When a 2D slab of rhombohedral BiSbSe3 in R3m, #160 (1 layer) is calculated with PET-MAD-S 1.6+D3(BJ) (machine-learned potential), the formation energy per atom is -0.3 eV atom⁻¹. When a sheet of NbBiCl in P3m1 (1 layer) is calculated with LDA (remark: doubtful: it includes the strain energy of another functional's geometry), the formation energy per atom is -0.6 eV atom⁻¹. When wurtzite lithium iodide is calculated with PBE, the formation energy per atom is -1.3 eV atom⁻¹. In the lab, LiI (cubic, Fm-3m) shows a formation enthalpy of -270.3 kJ/mol (298 K). We ran r2SCAN on NbTa3Se8 in C2/m and found that its formation energy per atom is -0.7 eV atom⁻¹. When kyanite (Al2SiO5) in P-1 is calculated with PBEsol+D3 (remark: doubtful: it includes the strain energy of another functional's geometry), the formation energy per atom is -3.1 eV atom⁻¹. When it is measured, the formation enthalpy is -2594.3 kJ/mol (kyanite, 298 K). We ran PET-MAD-S 1.6+D3(BJ) (machine-learned potential) on monoclinic InSe in C2/m (remark: doubtful: it relaxed to a cell whose proportions differ from the given one's by over 8%) and found that its formation energy per atom is -0.6 eV atom⁻¹. Experiment gives InSe (rhombohedral, R3m) a formation enthalpy of -118 kJ/mol (298 K). When TiCl4 in P2/c is calculated with PET-MAD-S 1.6+D3(BJ) (machine-learned potential), the formation energy per atom is -1.9 eV atom⁻¹. When theta-aluminum oxide is calculated with PBE+D3, the formation energy per atom is -3.0 eV atom⁻¹. When Al2O3 (phase not stated) is measured, the formation enthalpy is -399 kcal/mol. When monoclinic Ga2S3 in Cc is calculated with LDA, the formation energy per atom is -0.8 eV atom⁻¹. Measurements on Ga2S3 (Cc) find a formation enthalpy of -516 kJ/mol (298 K, thermochemical tables). When Ge7C in P-43m is calculated with PET-OMat-S (machine-learned potential), the formation energy per atom is 0.3 eV atom⁻¹. When cubic magnesium arsenide in Pn-3m, #224 is calculated with PW91, the formation energy per atom is -0.5 eV atom⁻¹. When Mg3As2 (cubic, Ia-3) is measured, the formation enthalpy is -421 kJ/mol. We ran PBEsol on YSc2N3 in P2/m and found that its formation energy per atom is -2.0 eV atom⁻¹.